Simulation summary

* LaFeGa$_{5}$ (No. 123): PBEsol (remark: not the ground state; doubtful) computed band gap 0.00 eV
* Mg$_{3}$ZrIr$_{4}$ (No. 123), in the unit cell of Mg$_{3}$TaIr$_{4}$: r2SCAN computed band gap 0.00 eV
* BaPdO3 (P63mc): r2SCAN lattice constant a 5.719 Å, lattice constant c 5.333 Å, density 6.415 g/cm³, mean distance to the nearest neighbour 2.166 Å, shortest distance from Pd to another atom 2.011 Å
* zircon-type YVO$_{4}$: PBEsol volume 13.1 Å³/atom; vs experimental value: volume = 13.28 Å³/atom (diffraction)
* VPd (Pmma): PBEsol longest distance from Pd to its first shell of neighbours 2.750 Å
* PbGe$_{4}$SeTe$_{4}$ (No. 139): LDA (remark: doubtful: it includes the strain energy of another functional's geometry) energy of formation -0.14 eV/atom
* In3AlPAs3 (R3m), -1.5% uniaxial strain along [1-100]: PBEsol (remark: without LO-TO splitting) top optical phonon 357 cm-1
* TaNbAs2P2 (Cm): PET-OMAD-S (machine-learned potential) (remark: without LO-TO splitting) top optical phonon 349 cm-1
* Au$_{2}$AgSi (No. 166): PBEsol lowest optical phonon at the zone centre (negative if imaginary) 53.76 cm⁻¹, resistivity from phonons at 300 K (in the basal plane) 12.90 μΩ cm, resistivity from phonons at 300 K (along c) 12.79 μΩ cm, electron-phonon coupling constant λ 0.596, electrons' mean free path at 300 K 8.184 nm
* TaV2C2 (Immm): r2SCAN+SOC density of states within about 0.2 eV of the Fermi level 0.444 states/eV per atom
* Y$_{6}$In$_{3}$PN$_{2}$ (No. 12): HSE12s computed band gap 0.00 eV
* Li3SeH (Pm-3m): r2SCANh computed band gap 4.90 eV